Simulation summary

Compound	Symmetry	Case	Theory	Remark	Result	experimental value
Fe3ZnC	Pm-3m	neutral Fe vacancy, 35-atom cell	DFT-PBEsol	-	density of states within about 0.4 eV of the Fermi level 0.852 states/eV per atom; spin polarisation near the Fermi level -48.87 %; net spin moment of the cell 26.76 μB; largest spin moment on one atom 1.513 μB	-
NpSeO<sub>5</sub>	P2<sub>1</sub>/m	free-standing 2D crystal, 2-layer stack	rVV10	-	net magnetic moment 0.14 μB per atom	-
K<sub>2</sub>NaNbSe<sub>4</sub>	-	slab cut parallel to the (100) plane, ≈12-Å-thick layer, indices in the ordered crystal's lattice basis	DFT-PBEsol	-	lattice constant a 7.275 Å; lattice constant b 7.968 Å; mean distance to the nearest neighbour 2.686 Å; height between the outermost atoms 10.60 Å	-
MnFe<sub>2</sub>Ni	P4mm	(110) surface, 6.9 Å thick film	HISS	-	calculated band gap 0.00 eV	-
TaNb<sub>2</sub>Ge<sub>2</sub>	P4/mbm	substitutional In on the Ge site, substituted fraction x = 1/12	vdW-DF3-opt2	-	density of states within about 0.4 eV of the Fermi level 0.543 states/eV per atom	-
TaNb<sub>11</sub>	Immm	(001) surface, 4.9 Å thick film	DFT-PBEsol	-	surface energy 2.48 J/m²	-
MgSc<sub>4</sub>Zr	P4/mmm	substitutional Lu on the Sc site (next to 8 Sc and 4 Zr), substituted fraction x = 1/16	DFT-r2SCAN	-	density of states within about 0.4 eV of the Fermi level 1.359 states/eV per atom	-
Y<sub>2</sub>Cu<sub>2</sub>GeSn	P3m1	neutral Sn vacancy, pure-element reservoirs, 24-atom supercell	DFT-HSE06	doubtful: it includes the strain energy of another functional's geometry	formation energy 3.20 eV	-
Ni2CuIn2	-	(11-20) film, about 8 Å thick (on the ordered crystal's own axes)	DFT-r2SCAN	-	work function 4.45 eV	-
Cu<sub>2</sub>CdGeS<sub>4</sub> (copper cadmium germanium sulfide)	I-42m	(100) surface, 10.9 Å thick film	DFT-r2SCAN	-	calculated smallest direct gap 1.050 eV	bulk Cu2CdGeS4 (Pmn21): band gap 2.04 eV (powder, external quantum efficiency edge)
ScO<sub>2</sub> (scandium dioxide)	C2/m	-	evGW@r2SCAN	-	calculated widest gap near the Fermi level 6.370 eV; calculated gap between filled and empty levels 6.370 eV	-
Pb2STe	P-1	neutral S vacancy, 32-atom cell	DFT-r2SCAN	-	calculated widest gap near the Fermi level 0.559 eV; calculated gap between filled and empty levels 0.435 eV	-
Hf<sub>2</sub>S<sub>3</sub>	R-3	neutral H interstitial, 30-atom simulation cell, S-rich chemical potentials	DFT-PBEsol	doubtful: it relaxed to a cell whose proportions differ from the given one's by over 8%	formation energy 0.42 eV	-
InGaAl2N4	I-42m	neutral Ga_N, 40-atom supercell, referenced to the pure elements	DFT-r2SCAN	-	formation energy 7.25 eV	-
Mo<sub>2</sub>CoNi	P4/mmm	neutral Co vacancy, cell size N<sub>atoms</sub> = 32	DFT-PBEsol	-	density of states within about 0.4 eV of the Fermi level 0.890 states/eV per atom; spin polarisation near the Fermi level 0.91 %; net spin moment of the cell 0.378 μB; largest spin moment on one atom 0.132 μB	-
Ta2NbVN4	P-6m2	-	DFT-PBEsol	-	bulk modulus 348 GPa	-
RuCuAl2	Fm-3m	(110) surface, 4.2 Å film	DFT-HSE06	doubtful: it includes the strain energy of another functional's geometry	surface energy 1.63 J/m²	-
MnFeSi<sub>2</sub>	P4/mmm	neutral Mn-on-Si antisite defect, pure-element reservoirs, 32-atom supercell	DFT-PBEsol	-	formation energy 0.37 eV	-
Zr<sub>4</sub>CuAs	P4/mcc	-	DFT-HSE06	-	calculated band gap 0.00 eV	-
Sr<sub>2</sub>Ga<sub>2</sub>Ge	C2/m	(010) surface, 6.3 Å thick film	DFT-r2SCAN	-	density of states within about 0.2 eV of the Fermi level 0.500 states/eV per atom	-
chalcopyrite silver aluminum sulfide	-	neutral Al vacancy, cell size N<sub>atoms</sub> = 40	DFT-HSE06	-	calculated gap between filled and empty levels 0.313 eV	-
YZrGe	P4/nmm	(100) surface, 12.4 Å thick film	r2SCAN+SOC	-	work function 3.52 eV	-
NaIn<sub>2</sub>GaF<sub>6</sub>	Fm-3m	neutral In-on-Ga antisite defect, pure-element reservoirs, 40-atom supercell	DFT-r2SCAN	-	formation energy 0.81 eV	-
β-PbO2	P42/mnm	Rh substituting for Pb, 1 in 8	DFT-r2SCAN	-	largest spin moment on one atom 0.624 μB	-